Simulation summary

[HSE06] monoclinic Pb2Sn6Se7S (Cm): calculated band gap Eg = 0.88 eV
[r2SCAN] triclinic Ta2Mo4C5 (P1): calculated band gap Eg = 0.00 eV
[r2SCAN] (10-10)-oriented trigonal MgY2Rh3 surface (P-3m1), 4.0-Å-thick slab: calculated band gap Eg = 0.00 eV
[HSE06] Mg4Zn2Cd2TeSSe6 (Cm): calculated band gap Eg = 2.10 eV
[LDA+SOC] orthorhombic ordered PbS0.5Se0.5 (Fmmm) (remark: doubtful: the gap is so narrow that the bands may be crossed or inverted): calculated band gap Eg = 0.06 eV [expt.: PbS0.5Se0.5 (alloy, Fm-3m): band gap 0.33 eV (300 K)]
[r2SCAN] Pb4SnSSe4 (I4/m), (100) surface, 4.8 Å film: calculated band gap Eg = 0.41 eV
[HSE06] SrScSn (P4/nmm): calculated band gap Eg = 0.00 eV
[HISS] rhombohedral CdZn4Se2Te3 (R3m): calculated band gap Eg = 1.43 eV
[SG4] orthorhombic AgBiSF2 (Cmcm): calculated band gap Eg = 2.20 eV
[HSE06] (001)-oriented tetragonal indium phosphide surface (P42/mnm), 18.7-Å-thick slab: calculated band gap Eg = 1.48 eV [expt.: bulk InP (phase not stated): band gap 1.35 eV (direct, approximate)]
[HSE12s] (010)-oriented monoclinic Ca5MnP4 surface (Cm), 6.1-Å-thick slab (remark: not the ground state): calculated band gap Eg = 0.00 eV
[BLYP] orthorhombic Hf3TaSiGe (Aem2): calculated band gap Eg = 0.00 eV
[SOGGA] (110)-oriented orthorhombic gallium vanadate surface (Cmcm), 4.6-Å-thick slab: calculated band gap Eg = 2.40 eV
[r2SCAN] Fe5Ga (Cmmm): calculated band gap Eg = 0.00 eV
[HISS] (100)-oriented tetragonal CaAu2In2 surface (I4/mmm), 4.3-Å-thick slab: calculated band gap Eg = 0.00 eV
[HSE06] (010)-oriented orthorhombic YMoN3 surface (Ama2), 14.4-Å-thick slab: calculated band gap Eg = 2.22 eV
[SCAN] (010)-oriented monoclinic barium disulfide surface (C2/c), 7.0-Å-thick slab: calculated band gap Eg = 1.59 eV [expt.: BaS2 (C2/c): band gap 2.72 eV (nanostructure, diffuse reflectance)]
[HSE06] (110)-oriented fcc zirconium surface, 14.2-Å-thick slab: calculated band gap Eg = 0.00 eV [expt.: bulk Zr (hexagonal, P63/mmc): band gap 0 eV (a metal, no gap)]
[HISS] (100)-oriented tetragonal CdZn4S4Se surface (I-4m2), 7.8-Å-thick slab: calculated band gap Eg = 3.50 eV
[HSEsol] Cd3S2O (Cc): calculated band gap Eg = 1.45 eV
[revTPSS] (100)-oriented orthorhombic Bi2S2Se surface (Immm), 12.2-Å-thick slab (remark: doubtful: the cells may differ in a second way, such as a distortion that only some of them made, so their differences needn't come from the stated change): calculated band gap Eg = 1.51 eV
[HSE06] ZrVSb, film with its surfaces parallel to the (100) planes, with a thickness of about 8 Å, orientation given in the ordered crystal's own axes: calculated band gap Eg = 0.00 eV
[r2SCAN] rhombohedral iridium (R-3m): calculated band gap Eg = 0.00 eV [expt.: Ir (fcc, Fm-3m): band gap 0 eV (a metal, no gap)]
[r2SCAN] tetragonal CaPtCuGa2 (P4/nmm): calculated band gap Eg = 0.00 eV